DFT results

compound  symmetry  theory  remark  result  experiment
monoclinic Ga3S4  Cc, #9  r2SCAN+rVV10  -  calculated smallest valence-to-conduction band separation at the same k-point 2.87 eV  -
rhombohedral HfN (01-12) surface  R-3m, #166  r²SCAN  -  surface energy 1.93 J m-2  -
tetragonal AlGaCo4U4  P4/m, #83  the RPA on the volume (on r2SCAN's orbitals)  -  V0 (RPA) 17.18 Å³/atom  -
Ge2MoS7  C2/m  r2SCAN+rVV10  -  calculated electronic band gap 0.26 eV  -
rhombohedral AlGaFe3  R-3m, #166  r²SCAN  -  volume per atom 13.7 Å³/atom  -
tetragonal MoWTa3B5O20  I41md, #109  HSE  the magnetic order is undecided  largest atomic magnetic moment 0.56 μ_B; magnetisation μ0M 0.00 T; energy of the lowest non-ferromagnetic order relative to the ferromagnetic state -39 meV per magnetic atom  -
monoclinic Cu4Li22O13  C2/m, #12  r²SCAN  -  ρ_calc 3.00 g/cc; energy above the lowest-energy combination of other phases 26 meV per atom; E_coh 3.98 eV/atom  -
orthorhombic FeMgLi2O4  Pmn21, #31  PBEsol+DMFT at 600 K, paramagnetic  -  largest unscreened (instantaneous) local moment along one axis within DMFT 3.92 μ_B; maximum persistent local moment μ_loc (one Cartesian component, paramagnetic DMFT) 3.79 μ_B; Eg (DMFT, paramagnetic) 0.3 eV  -
orthorhombic Bi2GeS5  Cmc21, #36  r2SCAN+rVV10  -  magnetic moment per atom 0.00 μB per atom  -
monoclinic Ta2NO7  C2/m, #12  r2SCAN+rVV10  -  largest atomic magnetic moment 0.39 μ_B; magnetisation μ0M 0.08 T; modulus of the electron spin polarization P(EF) 99 %; energy of the lowest non-ferromagnetic order relative to the ferromagnetic state 14 meV per magnetic atom  -
rhombohedral In2S3  R3m, #160  r2SCAN+rVV10  -  volume per atom 24.0 Å³/atom  In2S3 (R-3c): volume = 21.83 Å³/atom (diffraction)
tetragonal WMnO4  I41md, #109  r2SCAN+U  not an altermagnet  transport spin polarization for the optimal current direction 0.00 %; maximum altermagnetic spin splitting 0.00 eV; average altermagnetic spin splitting 0.000 eV  -
monoclinic Al8Fe7  C2/m, #12  PBEsol+DMFT at 600 K with a fixed double counting, paramagnetic  -  Eg (DMFT, paramagnetic) 0.0 eV; largest unscreened (instantaneous) local moment along one axis within DMFT 2.12 μ_B; maximum persistent local moment μ_loc (one Cartesian component, paramagnetic DMFT) 1.46 μ_B  -
orthorhombic Ga2ZnSrS5  Pca21, #29  r²SCAN  -  formation energy per atom -1.24 eV/atom  -
orthorhombic VSb3S6  Cmcm, #63  r2SCAN+rVV10  -  ρ_calc 3.90 g/cc; energy above the lowest-energy combination of other phases 177 meV per atom; E_coh 3.56 eV/atom  -
Mn2Pd  C2/m  r²SCAN  -  ρ_calc 8.14 g/cc; energy above the lowest-energy combination of other phases 31 meV per atom; E_coh 3.85 eV/atom; density of states at the Fermi level 0.47 per eV per atom  -